First-principles data

PBE+U predicts that F₇LiNi₃ (C2/c) has a magnetic moment per atom of 0.0 Bohr magnetons per atom.
PW91 predicts that lithium gallate (P4/mmm) has a conduction-band effective mass of 0.21 m_0.
PBEsol gives Mn3Co6Ga2Si (P-3m1) a magnetic moment per atom of 1.1 Bohr magnetons per atom.
PBEsol predicts that Zn2SSe (P3m1) (-1.2% biaxial strain in the (0001) plane) has a hole effective mass (harmonic mean over directions) of 0.309 m_0, a total energy per atom referenced to zero strain of 2.721 meV atom⁻¹ and a mean biaxial stress (tension positive) of -1.777 GPa.
r2SCAN predicts that barium manganite (R3m) ((0001)-plane biaxial strain: +1.5%) has a cell length a of 5.751 angstrom, a unit-cell edge length c of 20.78 angstrom, a crystal density of 6.034 g/cm^3, an average nearest-neighbor distance ⟨dNN⟩ of 2.101 angstrom, a shortest bond length from Ba to its first coordination sphere of 2.875 angstrom and a first-shell Ba bond distance (max.) of 2.964 angstrom. Experimentally, unstrained BaMnO3 (β, hexagonal, P63/mmc) has a density of 6.11 g/cm³ (X-ray density).
PBEsol predicts that an isolated sheet of germanium diselenide (isotropic in-plane strain of +3.2%) has a conduction band minimum below the vacuum level of 5.9 eV.
MACE-MPA-0 (machine-learned potential) predicts that ordered Mg₀.₅Zn₀.₅O (R3̄m) has a mean atomic volume of 10 Å³/atom.
HSE06 predicts that orthorhombic germanium selenide has a calculated Eg (direct) of 1.476 eV. In the lab, GeSe (Pnma) shows a smallest direct gap of 1.21 eV (orthorhombic layered, 300 K, photoreflectance).
r2SCAN gives AlCo₂Ti (P4/mmm) an elastic stiffness coefficient c12 of 86.89 GPa, an elastic stiffness coefficient c13 of 115.9 GPa, an elastic stiffness coefficient c33 of 283.7 GPa, an elastic stiffness coefficient c44 of 125.2 GPa, a largest local magnetic moment (spin contribution) of 0.901 μB and an isotropic Poisson ratio (VRH) of 0.239. When AlCo2Ti (Fm-3m) is measured, the ordered moment is 0.35 μB (for Co).
PBEsol predicts that wurtzite boron nitride ([0001] axis strained by +2%, remaining dimensions unchanged) has a static εr of 7. Experiment gives unstrained BN (phase not stated) a static permittivity of 7.1 (298 K, from infrared measurement).
PBEsol gives H2HgSnO4 (Pmc21) (+2% biaxial strain in the (001) plane, other dimensions held) a total energy per atom referenced to zero strain of 5.422 meV atom⁻¹ and a mean biaxial stress (tension positive) of 4.290 GPa.
LDA predicts that ordered In₀.₅Al₀.₅Sb (P4̄m2) (8 GPa) (remark: without LO-TO splitting) has a highest optical phonon frequency at Γ of 357 cm-1.
PET-OMAD-S (machine-learned potential) predicts that Co₆Ge₆Zr (P6/mmm) ((112̄0)-plane biaxial strain: +0.8%) has a total energy per atom referenced to zero strain of 1.905 meV atom⁻¹ and a mean biaxial stress (tension positive) of 2.974 GPa.
SCAN predicts that Al₃As₂P (P3m1) has a conduction-band effective mass of 0.32 m_0.
MACE-MPA-0 (machine-learned potential) gives nickel oxide (Fm3̄m) ((001)-plane biaxial strain: +2%) (remark: not the ground state) a mean atomic volume of 10 Å³/atom. As measured, unstrained NiO (Fm-3m) has a volume of 9.11 Å³/atom (diffraction).
PBEsol predicts that dihafnium nitride (P4₂/mnm) has a mean atomic volume of 15 Å³/atom.
r2SCAN predicts that cadmium telluride (I4̄m2) (same cell size and shape as HgTe) has a calculated Eg of 0.0 eV. In the lab, unstrained CdTe (phase not stated) shows a band gap of 1.44 eV (298 K, one of two polymorphs).
HSE06@PBE gives ordered Ga₀.₅Al₀.₅N (Pmn2₁) ([100] axis strained by +2.4%, remaining dimensions unchanged) a calculated Eg (direct) of 3.894 eV.
rVV10 gives Mo₃SeTe₇W (P3m1) (remark: doubtful) a conduction-band effective mass of 0.60 m_0.
MACE-MPA-0 (machine-learned potential) predicts that La2ScAl3S9 (Cmmm) (at 6 GPa) has a mean atomic volume of 19 Å³/atom.
PBE gives ScTiO3 (R-3c) (on the lattice of ScLuO3) an average nearest-neighbor distance ⟨dNN⟩ of 2.091 angstrom and a mean distance d_avg of the 6 nearest atoms from the Ti site of 2.168 angstrom.
PBE gives CrGe₂Si₂W (Amm2) ((100)-plane biaxial strain: -2%) a total energy per atom referenced to zero strain of 16.69 meV atom⁻¹ and a mean biaxial stress (tension positive) of -10.04 GPa.
PBEsol predicts that Hf₂O₈TiZr (Cmmm) ((010)-plane biaxial strain: -2.4%) (remark: without LO-TO splitting) has a highest optical phonon frequency at Γ of 844 cm-1.
HSE06 predicts that Ge₃Hf₃N₈ (P6̄) ((0001)-plane biaxial strain: +1%) has a calculated Eg of 2.9 eV.